Computed values

Calculations on AgAcPb₂Se₄ [I4/mmm] (at the lattice parameters of NaAcPb₂Se₄) with r²SCAN yield a computed band gap of 1.02 eV.

With evGW0@r2SCAN, we obtain for BaSnTeO₆ [P6̄c2] (at the lattice parameters of BaGeTeO₆) a computed band gap of 6.23 eV.

Calculations on SnTeS₄ [C2/m] with GLLB-SC yield a computed band gap of 1.38 eV.

In experiments on TiO2 (I41/amd), the band gap is 3.2 eV (anatase). With vdW-DF-cx, we obtain for anatase (TiO₂) a computed band gap of 2.03 eV.

Calculations on Hf₂Ir₂BiSb [P4̄m2] with LDA yield a computed band gap of 0.46 eV.

With r2SCAN+rVV10+SOC, we obtain for HgPb₃Se₄ [P4̄3m] a computed band gap of 0.00 eV.

Calculations on SnSi₄O₉ [C2] (at the lattice parameters of SnGe₄O₉) with DD-RSH-CAM yield a computed band gap of 6.58 eV.

With PBEsol+DMFT, we obtain for NiCuBi2 [P-3m1] a computed band gap of 0.00 eV.

Calculations on LaGaSi₂ [P3̄m1] (at the lattice parameters of LaAlSi₂) with r²SCAN yield a computed band gap of 0.00 eV.

Calculations on YHBr₂ [P6₃/mmc] with PBEsol+U+SOC yield a computed band gap of 3.27 eV.

With v2-sregTM, we obtain for Ba₃P₂O₂Se₆ [P3̄m1] (under biaxial strain of +0.75% in the (0001) plane) a computed band gap of 1.25 eV.

With r²SCAN, we obtain for CaZnO₂ [P4/mmm] a computed band gap of 0.00 eV.

Calculations on HgSbP [Cm] (+1.6% uniaxial strain along [010], other dimensions held) with HSE06+D3(BJ) yield a computed band gap of 0.00 eV.

With LDA, we obtain for Cs2InGaSe4 [C2] a computed band gap of 2.03 eV.

Calculations on CdHe₂SnF₆ [Fm3̄m] with GGA-PBEsol yield a computed band gap of 3.79 eV.

With r²SCAN, we obtain for Ti₄Pt₄Pb₃Si [Amm2] (at the lattice parameters of Ti₄Pt₄Ge₃Si) a computed band gap of 0.79 eV.